First-principles data

YbCd2Sb2 (P-3m1, trigonal) by DFT (r2SCAN) -> cell volume per atom 28.4 Å³/atom
C3H2N2Cl12 (P1) by PBE+D3 -> cell volume per atom 23.8 Å³/atom
Li4CoO4 (Cmcm, orthorhombic) by hybrid DFT (HSE06) -> cell volume per atom 9.6 Å³/atom
SrAuBi (P63mc) by DFT (PBE) -> cell volume per atom 30.5 Å³/atom [experimental value: SrAuBi (P63/mmc): volume 28.80 Å³/atom (diffraction)]
Hf2Al3C4 (P6_3/mmc, hexagonal) by DFT (r2SCAN) -> cell volume per atom 11.7 Å³/atom
MnTeO3 (Pnma) by r2SCAN+U -> cell volume per atom 13.1 Å³/atom
V3Re5B4 (Pm, monoclinic) by DFT (r2SCAN) -> cell volume per atom 11.1 Å³/atom
Hf3Ta3Pt7Sn7 (R3, rhombohedral) by DFT (PBE) -> cell volume per atom 22.1 Å³/atom